Formula, Space group, Case, lab value, Theory, Remark, Result
NbO, Pm-3m, +2% biaxial strain parallel to (001), -, DFT (PBEsol), without LO-TO splitting, highest Γ-point phonon frequency 517 cm-1
InSe, -, "sheet, -0.75% biaxial strain in its plane", -, DFT (PBEsol), -, average nearest-neighbour interatomic distance 2.634 Å; vertical distance between the top and bottom atoms 5.378 Å; min. In–1NN distance 2.634 Å; largest In–ligand distance in the first coordination shell 2.775 Å
BiSb3SeTe5, Cm, -, -, r2SCAN+D3(BJ), -, lattice parameter a 7.386 Å; lattice parameter b 4.265 Å; c 20.64 Å; density ρ 6.643 g/cc; average nearest-neighbour interatomic distance 3.021 Å; interaxial angle β in the conventional cell 96.86 degrees
Cu2CoMnO4, I-4m2, -, -, PET-OMat-S (machine-learned potential), doubtful: it relaxed to a cell whose proportions differ from the given one's by over 8%, lowest ω_opt(Γ) (< 0 if imaginary) 72.66 cm-1
antiperovskite GaCr3N, -, -1.2% biaxial strain parallel to (001), -, DFT (PBE), -, electronic DOS in a window of about ±0.2 eV centered on the Fermi energy 1.018 states/eV per atom; total energy per atom referenced to zero strain 5.760 meV atom⁻¹; mean biaxial stress (tension positive) -6.896 GPa
In4SSe5, -, atomically thin sheet, -, DFT (r2SCAN), -, E_vac − E_CBM 5.77 eV
RuZrSr2O6, P4/mmm, -, -, SevenNet-0 (machine-learned potential), not the ground state, heat of formation -2.48 eV/atom
MnGa4, Im-3m, +1.5% uniaxial strain along [111], -, DFT (PBE), doubtful, electronic DOS in a window of about ±0.4 eV centered on the Fermi energy 0.351 states/eV per atom
BaLaSn2O6, R32, -, -, DFT (PBE), -, density ρ 6.698 g/cc; average nearest-neighbour interatomic distance 2.236 Å; lattice parameter a 5.999 Å; c 14.55 Å; average of the 3 shortest interatomic distances from the Ba site 2.664 Å
ScSbSeTe2, -, atomically thin sheet, -, vdW-DF-cx, -, lowest ω_opt(Γ) (< 0 if imaginary) 56.34 cm-1
Nb2TaLi3O9, Cmmm, -, -, SevenNet-0 (machine-learned potential), -, lowest ω_opt(Γ) (< 0 if imaginary) -249.2 cm-1
V4FeCuO12, P-1, "+1% [100] uniaxial strain, lateral dimensions fixed", -, DFT (LDA), -, average nearest-neighbour interatomic distance 1.721 Å; min. O–1NN distance 1.640 Å; largest O–ligand distance in the first coordination shell 2.004 Å
Sn2Zr2SSe7, Cm, -1.5% biaxial strain parallel to (100), -, PBE+D3(BJ), -, total energy per atom referenced to zero strain 3.535 meV atom⁻¹; mean biaxial stress (tension positive) -1.478 GPa
NbBiLi2O6, Amm2, -, -, DFT (PBE), -, calculated smallest valence-to-conduction band gap at the same k-point 0.422 eV
GaSb-I, -, -, "Knoop hardness = 4.41 GPa, longitudinal speed of sound = 4.26 km/s (298 K), transverse speed of sound = 2.52 km/s, Debye temperature = 265 K (bulk value)", DFT (LDA), -, calculated Vickers hardness (empirical relation) 4.857 GPa; polycrystalline longitudinal sound velocity 4.116 km/s; transverse elastic wave velocity in the polycrystal 2.386 km/s; elastic-constant Debye temperature T_D 259.2 K
MoSe2, -, atomically thin sheet, -, LAK, -, E_vac − E_VBM 5.56 eV